First-principles data

ordered WGe0.5Si0.5Te4 in Pmmm, #47 | DFT-PBEsol | mean atomic volume 28.6 A^3/atom
CaCO3 in Ama2, #40, at 5 GPa | DFT-PBE | a-axis length 8.545 Å | unit-cell parameter b 6.146 Å | lattice constant c 4.485 Å | crystal density 2.822 g/cm^3 | average nearest-neighbour interatomic distance 1.504 Å | d_min(O–first shell) 1.291 Å; vs experiment: CaCO3 (Ama2): a = 8.491, b = 6.391, c = 4.503 Å (diffraction, on the paper's own axes); CaCO3 (calcite (Iceland spar), R-3c) at ambient pressure: density 2.7 g/cm³ (290 K)
ordered Ga0.75Al0.25N in Pm, #6 | HSE06@PBE | calculated E_gap 3.74 eV; vs experiment: Ga0.75Al0.25N (alloy): optical gap 4.2 eV (film, nanostructure, 10 K, approximate absorption edge, waveguide layer in GaN quantum dot heterostructure, photoluminescence excitation)
ordered In0.25Sc0.25Al0.5N in P3m1, #156, keeping the InGaAl2N4 lattice | DFT (r2SCAN) | average electron effective mass 0.34 m_0
W2O5 (tungsten oxide) in Cmmm, #65 | optB88-vdW | mean atomic volume 12.9 A^3/atom
ordered W0.5Mo0.5N in P3m1, #156, -1.6% (0001) biaxial strain | DFT (r2SCAN) | mean density of states in a window of roughly ±0.2 eV centred on EF 0.317 states/eV per atom | E_strain 13.55 meV atom⁻¹ | mean in-plane stress (negative in compression) -13.52 GPa
La2FeTiS6 (lanthanum iron titanium sulfide) in Fm-3m, #225 | MACE-MPA-0 (machine-learned potential) | mean atomic volume 20.4 A^3/atom
hexagonal MoP | revPBE | mean atomic volume 14.7 A^3/atom; vs experiment: volume 14.35 Å³/atom (diffraction)
C3Si5 in Cm, #8 | DFT-PBEsol | mean atomic volume 13.4 A^3/atom
Al2PAs in R3m, -1.5% uniaxial strain along [0001] | HSE06@PBE | calculated direct band gap 2.943 eV
Ru2Co2PtAl5 in P4mm, +2.4% uniaxial strain along [001], other dimensions held | DFT-PBE | mean density of states in a window of roughly ±0.2 eV centred on EF 0.419 states/eV per atom | spin polarisation in the vicinity of the Fermi level 6.32 % | max. atomic spin moment ms 0.375 Bohr magnetons | E_strain 6.902 meV atom⁻¹ | uniaxial stress (tension positive) 7.026 GPa
CoNiSi (cobalt nickel silicide) in P3m1, #156 | revTPSS | magnetic moment 0.18 μB per atom